First-principles data

Experiment gives unstrained ScCo2Sn (Fm-3m) a volume of 14.81 Å³/atom (diffraction). Calculations on full-Heusler ScCo2Sn (+3% equibiaxial strain in (001)) with DFT-HSE06 (remark: doubtful) yield a volume of 16.8 Å³ per atom.

With DFT-r2SCAN, we obtain for NbCo2Zn [No. 225] (+1.2% equibiaxial strain in (001)) a volume of 12.9 Å³ per atom.

When SrAg4Sb2 (R-3m) is measured, the volume is 23.19 Å³/atom (295 K, diffraction). With DFT-r2SCAN, we obtain for SrAg4Sb2 [No. 166] a volume of 23.6 Å³ per atom.

Calculations on Li2ZnBr3Cl [No. 8] with DFT-r2SCAN yield a volume of 26.2 Å³ per atom.

Calculations on ordered Ge0.875Si0.125 [No. 215] with DFT-r2SCAN yield a volume of 22.4 Å³ per atom.

Calculations on CsAcSeS [No. 10] with DFT-r2SCAN yield a volume of 37.2 Å³ per atom.

Calculations on Sc2GaP [No. 63] (-0.5% equibiaxial strain in (001)) with optPBE-vdW yield a volume of 19.5 Å³ per atom.

As measured, Cu (Fm-3m) has a volume of 11.81 Å³/atom (diffraction). With DFT-r2SCAN, we obtain for Cu (copper) [No. 225] a volume of 11.5 Å³ per atom.

With DFT-PBEsol, we obtain for VZn2Ga [No. 12] a volume of 13.5 Å³ per atom.

In experiments on P (Cmce), the volume is 19.03 Å³/atom (293 K, diffraction). With HSE06+D3(BJ), we obtain for P [R-3m] a volume of 22.8 Å³ per atom.

Experiment gives unstrained TaSe2 (P63/mmc) a volume of 21.75 Å³/atom (diffraction). Calculations on 1T-tantalum(IV) selenide [No. 164] (uniaxial strain ε = -1.6% along [11-20]) with rVV10 yield a volume of 22.5 Å³ per atom.

With revTPSS, we obtain for Sc6Sn2O [No. 225] a volume of 19.7 Å³ per atom.

Measurements on AgGaSe2 (I-42d) find a volume of 24.42 Å³/atom (diffraction). With N12, we obtain for chalcopyrite silver selenogallate a volume of 24.6 Å³ per atom.

With r²SCAN+SOC, we obtain for Cd5ZnS2Te4 [No. 156] a volume of 30.6 Å³ per atom.

With HSE12s, we obtain for Al2PtPd [P4/mmm] a volume of 14.2 Å³ per atom.

With r²SCAN+D4, we obtain for In4PBi2Sb [No. 115] a volume of 33.8 Å³ per atom.